Formula  Space group  System  Method  Remark  Magnetic moment per atom [μB per atom]  experiment
cubic NiO<sub>6</sub>Sr<sub>2</sub>W  -  -  HSEsol  -  0.2  -
As<sub>2</sub>NiO<sub>4</sub>  P4<sub>2</sub>/mbc, tetragonal  -  PBE+U  -  0.0  -
MnSe<sub>3</sub>Sn  R3, rhombohedral  -  DFT-PBEsol  -  0.7  -
ClCrP  -  2D slab  DFT (r2SCAN)  -  0.7  -
FeNi<sub>2</sub>Pd  R3m, rhombohedral  -1% axial strain in the [0001] direction  WC  -  1.1  -
CrF<sub>2</sub>MnO<sub>3</sub>  Cmcm, orthorhombic  -  DFT (r2SCAN)  -  0.7  -
F<sub>12</sub>Ni<sub>3</sub>Rb<sub>4</sub>Sr  R-3m, rhombohedral  -  DFT (r2SCAN)  -  0.3  -
FeMnV<sub>2</sub>  P4/mmm, tetragonal  -  DFT (r2SCAN)  doubtful  0.2  -
AsBi<sub>3</sub>Mn<sub>4</sub>  P-6m2, hexagonal  -  DFT (LDA)  -  1.8  -
Co<sub>3</sub>Mn  Pm-3m, cubic  keeping the IrCo<sub>3</sub> lattice  DFT (LDA)  doubtful  0.2  unstrained Co0.75Mn0.25 (alloy, Fm-3m): saturation moment per atom = 0.5 μB (magnetisation)
L12 AlNi<sub>3</sub>  -  -  DFT-PBEsol  -  0.2  net moment = 0.0563 μB/atom (at a low temperature)
Fe<sub>6</sub>Ni<sub>5</sub>Pt  P4/mmm, tetragonal  -  DFT-PBE  -  1.6  -